DFT-r2SCAN run on LaCe2In2 (Imm2), uniaxial ε_[100] = +1.6%, ε⊥ = 0 finished: DOS within ~0.2 eV of EF = 1.111 states/eV per atom, electron spin polarization in an energy window around EF = 50.13 %, largest local magnetic moment (spin contribution) = 0.951 Bohr magnetons
SevenNet-l3i5 (machine-learned potential) run on CrIr2Ni9 (P4/mmm), in the CrFe2Ni9 lattice finished: K0 = 277 GPa
DFT (LDA) run on D024 TiNi3 finished: DOS within ~0.4 eV of EF = 0.300 states/eV per atom
DFT (LDA) run on beta-BeO finished: atomic volume = 6.9 A^3/atom; vs lab value: volume 6.97 Å³/atom (diffraction)
rev-vdW-DF2 run on Sc2Rh4CdAl (P4/mmm) finished: heat of formation = -0.87 eV per atom
DFT-r2SCAN run on TaNbCo4Mo2 (P-4m2) finished: DOS within ~0.2 eV of EF = 1.291 states/eV per atom
DFT-r2SCAN run on Ru13Sn3 (Pm-3m) (remark: doubtful) finished: atomic volume = 15.4 A^3/atom
LDA (VWN) run on Cr2Fe (Cmcm) finished: magnetization M = 0.52 Bohr magnetons per atom
B1WC run on C7H5N (Pc) finished: computed bandgap energy = 4.66 eV
DFT-HSE06 run on Mn4FePtCo4 (P4mm) (remark: doubtful: the cell isn't fully relaxed) finished: computed bandgap energy = 0.00 eV
MACE-MPA-0 (machine-learned potential) run on Ta3Ru4Cu (Pmmm) finished: heat of formation = -0.32 eV per atom
DFT-HSE06 run on CdHfO3 (R32), R3 order with 12% unlike pairs finished: atomic volume = 13.8 A^3/atom
MACE-MPA-0 (machine-learned potential) run on CoAu3Sn4 (P-3m1) finished: lowest Γ-point phonon frequency excluding acoustic modes (imaginary reported as negative) = 41.82 1/cm
DFT-HSE06 run on Rb2SeBr6 (Fm-3m), in the Rb2SeCl6 lattice finished: average nearest-neighbor distance = 2.774 Å, d_avg (Br site to first-shell neighbours) = 2.536 Å
HSE06+D3 run on CCl2F2 (Fdd2), at 3 GPa finished: computed Eg (direct) = 7.504 eV
r²SCAN+SOC run on TaVSi2As2 (P4mm), (110)-plane biaxial strain: +3.6% finished: DOS within ~0.2 eV of EF = 0.237 states/eV per atom
DFT-PBEsol run on Ce2HfN2S2 (I4/mmm) finished: heat of formation = -1.85 eV per atom
PET-OMAD-S+D3(BJ) (machine-learned potential) run on MgZn3Se3Te (P3m1) finished: elastic constant C44 = 14.74 GPa, ν (Hill average) = 0.347, polycrystalline longitudinal sound velocity = 4.067 km s⁻¹, polycrystalline transverse sound velocity = 1.971 km s⁻¹, Debye temperature from elastic wave velocities = 229.0 K
DFT (LDA) run on C4H21NO6 (P21/m), under 1 GPa pressure (remark: doubtful: the cell isn't fully relaxed) finished: computed bandgap energy = 6.89 eV
HSE12 run on C12H10Cl2HgN2O4 (P-1), under 2 GPa pressure (remark: doubtful) finished: hole effective mass mh* harmonically averaged over directions = 1.658 m_0
DFT-r2SCAN run on Hf3TaAl2C2 (P-3m1), P-3m1 order with 17% unlike pairs finished: calculated density = 10.41 g/cm^3, average nearest-neighbor distance = 2.407 Å, cell length a = 3.202 Å, cell parameter along the c axis = 28.54 Å
DFT (LDA) run on Ga3PAs2 (C2/m), C2/m site ordering, fraction of unlike pairs = 56% finished: DOS within ~0.4 eV of EF = 0.469 states/eV per atom
DFT-HSE06 run on SrCr2NiF8 (Cmmm) (remark: doubtful: it includes the strain energy of another functional's geometry) finished: heat of formation = -2.89 eV per atom
r²SCAN+rVV10 run on BaSrCaFeO6 (P42/mmc) (remark: doubtful: it includes the strain energy of another functional's geometry) finished: total energy with respect to the F-43m-ordered phase = -2.178 meV/atom
MACE-MPA-0 (machine-learned potential) run on Mg4Ir3RhPt4Zn4 (P-43m) finished: lowest Γ-point phonon frequency excluding acoustic modes (imaginary reported as negative) = 61.88 1/cm
DFT-r2SCAN run on CF-type CaAl2O4, under 12 GPa pressure finished: average electron effective mass = 0.84 m_0
DFT-PBEsol run on Al5PAs4 (Imm2) (remark: doubtful) finished: average electron effective mass = 0.31 m_0
vdW-DF-cx run on In2TeSe (Fmmm), -0.75% biaxial strain in the (010) plane finished: computed bandgap energy = 0.00 eV
DFT (LDA) run on Ru5Ni2Si2Ge2 (P3m1) finished: heat of formation = -0.20 eV per atom
DFT (LDA) run on C19H14F6N2 (P-1), under 0.5 GPa pressure finished: atomic volume = 9.0 A^3/atom; vs lab value: C19H14F6N2 (P-1) at ambient pressure: volume 10.38 Å³/atom (90 K, diffraction)
AM05 run on Sn2Cd3S2Se3 (R3m), in the Sn2Ge3S2Se3 lattice finished: DOS within ~0.2 eV of EF = 0.087 states/eV per atom
HSE12 run on Ti2ZrRuN4 (P-6m2), under 9 GPa pressure finished: DOS within ~0.2 eV of EF = 0.461 states/eV per atom